With DFT-r2SCAN, we obtain for orthorhombic RbKTeSe2 (space group Cmc2_1) a formation energy from the elements of -0.98 eV per atom.
With r2SCAN+rVV10, we obtain for monoclinic NbSe2Cl2 (space group C2/m) a mean atomic volume of 23.4 Å^3/atom. Experiment gives NbSe2Cl2 (P-1) a volume of 23.68 Å³/atom (diffraction).